| Formula | Space group | System | lab value | Theory | Volume [Å³ per atom] |
|---|---|---|---|---|---|
| Cd₄Se₃Te | Pm | - | - | DFT (LDA) | 28.4 |
| chalcopyrite silver gallium diselenide | - | - | volume 24.26 Å³/atom (diffraction) | PET-MAD-S 1.6 (machine-learned potential) | 24.9 |
| HgCd₅Se₆ | P3m1 | - | - | PET-MAD-S 1.6 (machine-learned potential) | 29.0 |
| B₄PAsSb₂ | I-42m | (001) in-plane biaxial strain of +1.5% | - | DFT (PBEsol) | 15.4 |
| InAlB2Sb3P | Pmm2 | - | - | PET-MAD-S 1.6 (machine-learned potential) | 22.3 |
| Al₃Ga₅As₈ | Amm2 | - | - | DFT (PBEsol) | 22.7 |
| RbTcF6 | Fm-3m | +2% biaxial strain in the (110) plane | - | WC | 25.6 |
| TiSi₄TaC₆ | P3m1 | (10-10) in-plane biaxial strain of +2.4% | - | r²SCAN+SOC | 11.9 |
| In₄Sb₃P | Cm | - | - | PET-MAD-S 1.6 (machine-learned potential) | 32.5 |
| Nb₆CN₅ | P-3m1 | - | - | DFT (LDA) | 10.7 |
| Zn3PdAg | C2/c | at 2.5 GPa | - | DFT (PBEsol) | 14.1 |
| ZrBa₆S₈ | Fm-3m | - | - | PET-OMAD-S+D3(BJ) (machine-learned potential) | 30.9 |